In the lab, unstrained WSe2 (P63/mmc) shows a volume of 20.26 Å³/atom (diffraction). At the MACE-MPA-0+D3(BJ) (machine-learned potential) level, 2H-WSe2 (P63/mmc) (uniaxial strain ε = -2.4% along [0001]) shows an average volume per atom of 20.2 A^3/atom. At the MACE-MPA-0 (machine-learned potential) level, GaScN2 (P3m1) shows an average volume per atom of 13.1 A^3/atom. At the PET-OMAD-S (machine-learned potential) level, Mg4ZrN4 (P-43m) (+1% (001) biaxial strain) shows an average volume per atom of 13.3 A^3/atom. At the DFT-LDA level, CrMo3N2 (C2/m) shows an average volume per atom of 11.0 A^3/atom.